Calculated properties

DFT (LDA) run on TiMoS4 in P-6m2 (remark: doubtful) finished: density of states N(E) averaged over approximately E_F ± 0.4 eV = 0.222 states/eV per atom
DFT-PBE run on Ta2WSi6(001) in C222, 13.0 Å thin film finished: density of states N(E) averaged over approximately E_F ± 0.2 eV = 0.591 states/eV per atom
DFT-PBEsol run on VFe in R-3m finished: mean atomic volume = 11.4 A^3/atom [measured: VFe (Pm-3m): volume 12.32 Å³/atom (diffraction)]
DFT (r2SCAN) run on Ta2Nb2CN3 in P3m1, neutral vacant tantalum site (next to 3 C and 3 N), simulation box of 32 atoms finished: density of states N(E) averaged over approximately E_F ± 0.4 eV = 0.267 states/eV per atom
DFT-PBE run on ordered Zr0.5Hf0.5O2(100) in I-4m2, 8.0 Å thin film finished: conduction band minimum below the vacuum level = 2.77 eV
DFT-PBE run on HfTi2N3 in P-3m1, neutral vacant nitrogen site (next to 6 Ti), simulation box of 24 atoms finished: density of states N(E) averaged over approximately E_F ± 0.4 eV = 0.409 states/eV per atom
PBE+D3 run on rutile GeO2(001) in P42/mnm, 4.4 Å thin film finished: calculated energy band gap = 0.60 eV [measured: bulk GeO2 (rutile, P42/mnm): band gap 4.68 eV (10 K, optical absorption)]
r2SCAN+D3(BJ) run on monoclinic GeAs in C2/m, 2D sheet, 1L nanosheet finished: mean nearest-neighbour (NN) spacing = 2.439 Å, distance between the outermost atomic planes = 5.018 Å, lattice parameter a = 3.763 Å, lattice parameter b = 21.79 Å